Computed values

DFT-r2SCAN gives Nb3W6Ta2Mo in Immm (at 4.5 GPa) a lattice parameter a of 4.518 Å, a lattice constant b of 9.042 Å, a c-axis length of 9.576 Å, a crystal density of 15.62 g/cc, a nearest-neighbor distance averaged over all atoms of 2.754 Å and a minimum first-shell distance around Nb of 2.746 Å. DFT-HSE06 gives Al2SSe2 in #9 (-1% axial strain in the [001] direction) a lattice parameter a of 11.66 Å, a lattice constant b of 6.661 Å, a c-axis length of 7.277 Å, a crystal density of 3.336 g/cc, a nearest-neighbor distance averaged over all atoms of 2.276 Å and a minimum first-shell distance around Al of 2.181 Å. DFT-r2SCAN gives PtAgF6 in #148 a lattice parameter a of 5.065 Å, a c-axis length of 14.68 Å, a crystal density of 6.366 g/cc, a nearest-neighbor distance averaged over all atoms of 1.977 Å, a minimum first-shell distance around Ag of 2.267 Å and a longest Ag bond length in the first coordination shell of 2.267 Å. rev-vdW-DF2 gives 6R-tantalum disulfide a lattice parameter a of 3.335 Å, a c-axis length of 35.54 Å, a crystal density of 7.133 g/cc and a nearest-neighbor distance averaged over all atoms of 2.474 Å. In the lab, it shows a = 3.335, c = 35.85 Å (6R). In the lab, TaS2 (hexagonal, P63/mmc) shows a density of 6.86 g/cm³. DFT-PBEsol gives γ-manganese sulfide (external pressure of 3 GPa) (remark: not the ground state) a lattice parameter a of 3.840 Å, a c-axis length of 6.222 Å, a crystal density of 3.637 g/cc, a nearest-neighbor distance averaged over all atoms of 2.343 Å, a minimum first-shell distance around Mn of 2.343 Å and a longest Mn bond length in the first coordination shell of 2.352 Å. Experimentally, MnS (wurtzite, P63mc) at ambient pressure has a = 3.984, c = 6.445 Å and a density of 3.248 g/cm³. DFT-r2SCAN predicts that Sc4SnSe3 in #65 ((010) biaxial strain, ε = -2.25%) has a lattice parameter a of 7.746 Å, a lattice constant b of 11.25 Å, a c-axis length of 3.834 Å, a crystal density of 5.323 g/cc, a nearest-neighbor distance averaged over all atoms of 2.712 Å and a minimum first-shell distance around Sc of 2.674 Å. DFT-PBEsol gives MnCoGe in #194 a lattice parameter a of 4.021 Å, a c-axis length of 5.021 Å, a crystal density of 8.812 g/cc, a nearest-neighbor distance averaged over all atoms of 2.384 Å, a minimum first-shell distance around Co of 2.321 Å and a longest Co bond length in the first coordination shell of 2.639 Å. Experimentally, MnCoGe (P63/mmc) has a = 4.067, c = 5.284 Å (neutron diffraction). DFT-r2SCAN gives CaPd5AlGa in #42 a lattice parameter a of 5.846 Å, a lattice constant b of 5.850 Å, a c-axis length of 14.80 Å, a crystal density of 8.774 g/cc and a nearest-neighbor distance averaged over all atoms of 2.651 Å.